ordered Mg0.375Zn0.625O [#6] | GGA-PBE | theoretical bandgap 1.53 eV
NbMoSe2S2 [P3m1], P3m1 order with 20% unlike pairs | GFN1-xTB (tight binding) | volume 17.7 Å3/atom
ZrS2, 2D form, +4% uniaxial strain along a shortest lattice vector, other dimensions held | r²SCAN | average nearest-neighbor distance 2.564 angstrom | vertical distance between the top and bottom atoms 2.804 angstrom | minimum first-shell coordination distance d_min of Zr 2.564 angstrom | largest Zr–ligand distance in the first coordination shell 2.598 angstrom
TeSe [P1], P1 order with 67% unlike pairs | GGA-PBE (remark: doubtful: it includes the strain energy of another functional's geometry) | total energy with respect to the C2 configuration with 100% unlike-atom pairs 6.048 meV/atom
Ge2SiC [#115], +2% biaxial strain in the (001) plane, other dimensions held | GGA-PBEsol | average nearest-neighbor distance 2.177 angstrom | minimum first-shell coordination distance d_min of Si 2.354 angstrom | largest Si–ligand distance in the first coordination shell 2.354 angstrom
CdZnTe2 [P-4m2] | PBE+D3(BJ) | volume 31.3 Å3/atom
Tl2SnSe3 [P-1] | GGA-PBEsol | E_f -0.33 eV per atom
GaIn2N3 [#156] | r²SCAN | E_f -0.21 eV per atom
MnP-type NiSi [#62] | GFN1-xTB (tight binding) (remark: doubtful: it relaxed to a cell whose proportions differ from the given one's by over 8%; without LO-TO splitting) | highest Γ-point phonon frequency 290 1/cm [experimental value: NiSi (Pnma): highest zone-centre phonon 398 cm⁻¹ (film, Raman scattering at room temperature)]
alpha-Ta2C [P-3m1], +2% biaxial strain in the (0001) plane | MS2 | D(E) averaged from about 0.2 eV below to about 0.2 eV above EF 0.242 states/eV per atom | mean Fermi velocity ⟨vF⟩ 4.196 10⁵ m/s | strain-induced change in total energy 18.71 meV/atom | average in-plane normal stress (+ tensile, − compressive) 10.83 GPa
Ti2Mo2CN [#44] | GGA-PBEsol | D(E) averaged from about 0.2 eV below to about 0.2 eV above EF 0.739 states/eV per atom
MgYGaO4 [I4mm] | MACE-MPA-0+D3(BJ) (machine-learned potential) | E_f -2.67 eV per atom
HfTiIr2Si4 [#6], -3% uniaxial strain along [010] | r²SCAN | D(E) averaged from about 0.2 eV below to about 0.2 eV above EF 0.501 states/eV per atom | strain-induced change in total energy 6.242 meV/atom | uniaxial stress (tension positive) -4.380 GPa
ordered Mg0.2Hg0.8Te [#119], +0.75% shear strain between [110] and [001] | GGA-PBEsol | average nearest-neighbor distance 2.810 angstrom | minimum first-shell coordination distance d_min of Mg 2.787 angstrom | largest Mg–ligand distance in the first coordination shell 2.791 angstrom
SrTiNi2Bi2 [R3m], -1.6% biaxial strain in the (0001) plane | GGA-PBEsol | volume 21.7 Å3/atom
cubic TaC | GGA-PBEsol | calculated density 14.65 g/cm³ | average nearest-neighbor distance 2.220 angstrom | lattice parameter along the a axis 4.439 angstrom | ⟨dNN⟩ (Ta site, 6-fold coordination) 2.220 angstrom [experimental value: density 14.5 g/cm³ (cubic, 293 K), a = 4.456 Å]
CsSnCl2Br perovskite [#123], +3% biaxial strain in the (001) plane, other dimensions held | r²SCAN | average nearest-neighbor distance 3.118 angstrom | minimum first-shell coordination distance d_min of Br 2.930 angstrom | largest Br–ligand distance in the first coordination shell 2.930 angstrom
InGaS3 [C2/m], -0.5% biaxial strain in the (001) plane | r²SCAN (remark: doubtful) | orientationally averaged effective hole mass (harmonic average) 1.027 m0
AuBNCl [#156] | r²SCAN | mean Fermi velocity ⟨vF⟩ 1.814 10⁵ m/s
CuGaW2O8 [P2] | PET-OMat-S+D3(BJ) (machine-learned potential) (remark: without LO-TO splitting) | highest Γ-point phonon frequency 826 1/cm
FePtNi6 [#123] | r²SCAN | D(E) averaged from about 0.2 eV below to about 0.2 eV above EF 0.991 states/eV per atom | electron spin polarization in an energy window around EF -67.72 % | largest local magnetic moment (spin contribution) 3.091 μ_B
nantokite (CuCl) | r²SCAN | volume 19.3 Å3/atom [experimental value: volume 19.90 Å³/atom (diffraction)]
Cs3SbAsCl9 [#156] | PET-OMat-S (machine-learned potential) | C44 5.25 GPa | Hill-averaged Poisson ratio 0.268 | longitudinal sound speed in the polycrystalline material 2.317 km s⁻¹ | transverse wave speed cT in a polycrystalline solid 1.305 km s⁻¹ | θD from the mean sound velocity 132.9 K
LiCuO4 [#38], on the lattice of AgCuO4 | GGA-PBE | D(E) averaged from about 0.2 eV below to about 0.2 eV above EF 1.130 states/eV per atom